DFT results

PBE predicts that C₂Hf₃N₃Zr₂ (Cm, #8) (-1.5% (100) biaxial strain) has an electronic DOS in a window of about ±0.2 eV centered on the Fermi energy of 0.236 states/eV per atom, an energy difference ΔE with respect to the unstrained lattice of 9.771 meV atom⁻¹ and a mean in-plane normal stress in the tension-positive convention of -8.500 GPa.
PBEsol gives MgNi₃O₄ (R3̄m, #166) (at 3 GPa) a length of lattice vector a of 5.827 angstrom, a lattice constant c of 7.111 angstrom, a density of 6.299 g/cm^3, a mean nearest-neighbour distance of 2.058 angstrom, a smallest first-neighbour distance of nickel of 2.058 angstrom and a longest Ni–X distance (X = first-shell neighbor) of 2.058 angstrom.
revPBE predicts that Ni₃Te₂ (P2₁/m, #11) has an electronic DOS in a window of about ±0.2 eV centered on the Fermi energy of 0.993 states/eV per atom.
PET-MAD-S 1.6 (machine-learned potential) predicts that AgIn₆Ni₃ (P3m1, #156) (-3.6% (112̄0) biaxial strain) has an energy difference ΔE with respect to the unstrained lattice of 27.22 meV atom⁻¹ and a mean in-plane normal stress in the tension-positive convention of -7.053 GPa.
GFN1-xTB (tight binding) predicts that AsB₂N (P4̄m2, #115) has a lowest zone-center optical phonon frequency (negative if imaginary) of 310.7 cm-1.
In experiments on ZrGeO4 (I41/a), the bulk modulus is 238 GPa. PBEsol gives zirconium orthogermanate (I4̄m2, #119) a bulk modulus K of 180 GPa.
SCAN predicts that Hf₂MoSi₄Ti (Pmmm, #47) (at 3 GPa) (remark: doubtful) has an electronic DOS in a window of about ±0.2 eV centered on the Fermi energy of 0.501 states/eV per atom.
EAM (force field) predicts that Fe2Pt3Ni3 (Cmmm) has a volume per atom of 12.1 Å³ per atom.
PBEsol predicts that GaAlN2 (P3m1) (+2% biaxial strain in the (11-20) plane) has an energy difference ΔE with respect to the unstrained lattice of 10.65 meV atom⁻¹ and a mean in-plane normal stress in the tension-positive convention of 7.808 GPa.
PBE predicts that HfO₅W (C2, #5) (at 8 GPa) has a calculated minimum direct band gap of 2.665 eV.
WC gives N₁₂Ta₅W₅ (P321, #150) (remark: doubtful: it includes the strain energy of another functional's geometry) a ΔE_f of -1.04 eV/atom.
PBE+D3 predicts that C₂TeZn₅ (P6̄2m, #189) (-2% (0001) biaxial strain) has an energy difference ΔE with respect to the unstrained lattice of 7.327 meV atom⁻¹ and a mean in-plane normal stress in the tension-positive convention of -3.647 GPa.
LDA gives iron monoantimonide (Cmcm, #63) (-0.8% (001) biaxial strain) an electronic DOS in a window of about ±0.4 eV centered on the Fermi energy of 0.843 states/eV per atom and a largest single-site spin moment (m_max) of 1.694 Bohr magnetons.
As measured, unstrained SiO2 (quartz, P3121) has a refractive index of 1.544 (optical frequencies) and a size of the birefringence of 0.009 (approximate value). As measured, unstrained SiO2 (α-quartz, P3121) has an electronic permittivity of 2.4. LDA predicts that alpha-quartz silicon(IV) oxide (P3₁21, #152) (-3% (0001) biaxial strain) has a mean clamped-ion dielectric constant of 2.577, a polarization-averaged long-wavelength refractive index of 1.605 and a Δn (n_e − n_o) of 0.022.
PET-MAD-S 1.6 (machine-learned potential) predicts that In₇Sb (P6̄m2, #187) has a volume per atom of 26.6 Å³ per atom.
PET-OMat-S (machine-learned potential) gives PtAl4 (Ccce) a volume per atom of 17.8 Å³ per atom.
PBEsol gives VNiSi (F-43m) a magnetic moment of 0.29 μB/atom.
HSE06@PBE gives AlGa₅N₆ (P3m1, #156) (-3.6% equibiaxial strain in (101̄0), other strain components zero) a calculated bandgap energy of 3.73 eV.
PBEsol predicts that Ni₃PdPt₄ (P4mm, #99) has a density of 16.55 g/cm^3, a mean nearest-neighbour distance of 2.575 angstrom, a length of lattice vector a of 3.800 angstrom, a lattice constant c of 7.386 angstrom and an average of the 12 shortest interatomic distances from the Pd site of 2.689 angstrom.
SevenNet-0 (machine-learned potential) gives O₇Pb₃Ru₂ (I4/mmm, #139) a volume per atom of 13.9 Å³ per atom.
LDA gives ordered GaTe₀.₅S₀.₅ (R3̄m, #166) (remark: doubtful: it includes the strain energy of another functional's geometry) a ΔE_f of -0.34 eV/atom.
r2SCAN predicts that CuNi (P6̄m2, #187) has a ⟨v_F⟩ of 3.916 10⁵ m/s.
PET-OMat-S (machine-learned potential) gives Al₂Zn (P3̄m1, #164) a ΔE_f of 0.01 eV/atom.
Experimentally, ZrO2 (monoclinic, P21/c) has a smallest direct gap of 5.3 eV (electron energy loss spectroscopy). GW (G₀W₀@PBE) gives anatase-type zirconium(IV) oxide a calculated minimum direct band gap of 5.914 eV.